DFT results

trigonal In2GaSbAs2 in P3m1, neutral antisite arsenic on the antimony sublattice, 24-atom cell, from the pure elements by PBE+D3(BJ) (remark: doubtful) -> energy of formation -0.17 eV
CuPt-ordered Ga2PAs in R3m, (11-20) surface, 8.0 Å film by HSE06@PBE -> calculated energy band gap 1.81 eV [experimental value: bulk GaP0.5As0.5 (alloy, F-43m): band gap = 2.05 eV]
In3Ga3Se4Te2 in Cm, sheet, 1 layer by DFT-LDA -> calculated energy band gap 1.48 eV
rhombohedral ordered CdSe0.5Te0.5 in R3m, substitutional iodine on the tellurium site, under -1.2% of biaxial strain in the (0001) plane ({111} on the underlying cubic axes), 1 in 7 by r2SCAN+D4 -> ΔE_sub 0.56 eV
monoclinic Li2CO3 by DFT (PBEsol) -> average volume per atom 9.7 Å³/atom [experimental value: volume = 9.74 Å³/atom (diffraction)]
orthorhombic TiTaSi4 (1 1 0) surface in F222, 4.2 Å film by DFT (PBE) -> calculated energy band gap 0.00 eV
tetragonal Pb3Sn2SeTe4 (1 0 0) surface in I4mm, 8.9 Å film by PET-OMAD-S (machine-learned potential) -> surface formation energy 0.29 J m-2
rhombohedral ordered Ga0.5Al0.5N (11-20) surface in R3m, 4.7 Å film by DFT (PBEsol) -> electron affinity χ 4.02 eV
PtPdSe3S in P21 by DFT-LDA -> calculated occupied-unoccupied gap 0.000 eV
cubic TiFe in Pm-3m, neutral iron-site vacancy, 32-atom cell by DFT (PBEsol) -> mean density of states in a window of roughly ±0.4 eV centred on EF 0.462 states/eV per atom
monoclinic ordered Na0.5Li0.5BO2 in Pc by DFT (PBEsol) -> ΔEf -2.34 eV atom⁻¹
GeSi2N4 in P21/m, (010) surface, 7.5 Å film by PET-MAD-S 1.6 (machine-learned potential) -> surface formation energy 2.74 J m-2